DFT results

Within DFT (PBE), cesium hexafluorosilicate (Cs2SiF6) (space group #225) is found to have a K0 of 16 GPa.
3R-molybdenum disulfide (space group #160) (+3.6% [11-20] uniaxial strain) was studied in GFN1-xTB (tight binding) (remark: doubtful: it relaxed to a cell whose proportions differ from the given one's by over 8%), where its lowest zone-centre optic mode frequency (negative when imaginary) equals 228.1 cm^-1.
HfGeTi2O8 (space group #25) (-3% isotropic strain within the (001) plane) was studied in rVV10, where its CBM effective mass equals 0.59 m_0.
Within HSE06@PBE, SnGeSiN4 (space group #6) ((100) plane strained biaxially by -3.6%, remaining dimensions unchanged) is found to have a computed bandgap of 3.29 eV.
CaSrTi2O6 (space group #225) was studied in DFT (PBE) (remark: doubtful: it includes the strain energy of another functional's geometry), where its heat of formation equals -3.09 eV atom⁻¹.
thortveitite-type zinc pyrovanadate (-2.4% [100] uniaxial strain) was studied in DFT-LDA, where its volume per atom equals 11.5 A^3/atom. When unstrained Zn2V2O7 (C2/m) is measured, the volume is 12.71 Å³/atom (diffraction).
Within PBEsol+U, chromium vanadate (CrVO4) (space group #113) (+1.2% isotropic strain within the (100) plane) is found to have a total magnetic moment per atom of 0.50 Bohr magnetons per atom.
Within CHGNet 0.3.0+D3(BJ) (machine-learned potential), Li2TaAsO6 (space group R3) is found to have a K0 of 85 GPa.
wurtzite GaN (space group P63mc) was studied in CHGNet 0.3.0 (machine-learned potential), where its volume per atom equals 11.7 A^3/atom. In experiments on it, the volume is 11.52 Å³/atom (diffraction).
Within DFT (r2SCAN), RbAgO (space group #139) (-0.5% isotropic strain within the (100) plane) is found to have a CBM effective mass of 0.56 m_0.
Within DFT (PBE), neodymium monoselenide (NdSe) (space group #225) (keeping the NdTe lattice) (remark: without LO-TO splitting) is found to have an ω_max(Γ) of 105 cm^-1.
Within DFT (PBE), Pb3Si5 (space group #25) (-2% isotropic strain within the (001) plane) is found to have a N(E) within ~0.2 eV of EF of 0.305 states/eV per atom and an average of the two in-plane principal stresses (tension taken as positive) of -1.244 GPa.